Simulation summary

We ran DFT-LDA on HfZrN2 [P4/mmm, no. 123] and found that its enthalpy of formation is -2.2 eV per atom.
We ran DFT-LDA on HfNbSiGeO8 [I-4m2, no. 119] and found that its enthalpy of formation is -3.0 eV per atom.
When Sc4YN5 [Immm, no. 71] is calculated with r2SCAN meta-GGA, the reciprocal of the direction-averaged inverse hole effective mass is 0.360 m_0, the G_Hill is 154.6 GPa, the E_Hill is 369.1 GPa, the Poisson's ratio (Voigt–Reuss–Hill average) is 0.194 and the aggregate compressional wave velocity VP is 9.340 km s⁻¹.
When SnCO4 [I-4, no. 82] (+2.4% (001) biaxial strain) is calculated with GW (G0W0 from PBE), the computed electronic band gap is 4.6 eV.
In experiments on FeAs (Pnma), the volume is 13.81 Å³/atom (diffraction). When westerveldite (iron monoarsenide) is calculated with MACE-MPA-0 (machine-learned potential), the volume is 13 Å³/atom.
We ran r2SCAN meta-GGA on K3NiSi2O7 [P63/mmc] and found that its largest single-site spin moment (m_max) is 1.900 μB.
We ran PET-OMAD-S+D3(BJ) (machine-learned potential) on Ga2Al3Sb5 [Imm2, no. 44] (-2.25% (100) biaxial strain) and found that its volume is 27 Å³/atom.
We ran DFT (PBE) on Cd4S3Se [Amm2, no. 38] (uniaxial [010] strain of +3%, laterally clamped) and found that its total energy per atom referenced to zero strain is 5.001 meV atom⁻¹ and its axial stress under uniaxial loading (tensile positive) is 2.249 GPa.
When Ba3Ti2SnO9 [Cm, no. 8] is calculated with DFT (PBE), the volume is 14 Å³/atom.
When GaVS2Se2 [P2/m, no. 10] is calculated with PBE+D3(BJ), the magnetic moment per atom is 0.1 μB per atom.
As measured, unstrained MgSiN2 (wurtzite-type superstructure, orthorhombic, Pna21) has a band gap of 5.6 eV (powder, X-ray absorption and emission spectroscopy). We ran HSE03 on orthorhombic MgSiN2 [Pna21] (on the lattice of MnSiN2) and found that its computed electronic band gap is 5.5 eV.
When TaNbP2 [Imm2, no. 44] is calculated with WC (remark: doubtful: it includes the strain energy of another functional's geometry), the enthalpy of formation is -1.0 eV per atom.
We ran DFT (PBE) on PdNi [P-6m2, no. 187] (-1.5% (10-10) biaxial strain) and found that its near-Fermi-level density of states (DOS, window half-width ≈ 0.2 eV) is 1.930 states/eV per atom, its Fermi velocity averaged over the Fermi surface is 1.975 10⁵ m/s, its degree of spin polarisation around EF is -83.09 %, its largest single-site spin moment (m_max) is 0.881 μB, its total energy per atom referenced to zero strain is 4.505 meV atom⁻¹ and its average in-plane stress (tensile positive) is -3.775 GPa.
When Ba2ZrTiO6 [Fm-3m] is calculated with revTPSS, the enthalpy of formation is -3.2 eV per atom.
We ran DFT (PBE) on HoNi4S7 [Pmmn, no. 59] and found that its volume is 17 Å³/atom.
In the lab, SnO2 (P42/mnm) at ambient pressure shows an electron mass of 0.3 m_e (density-of-states). When rutile stannic oxide (under 12 GPa) is calculated with DFT-LDA, the CBM effective mass is 0.22 m_0.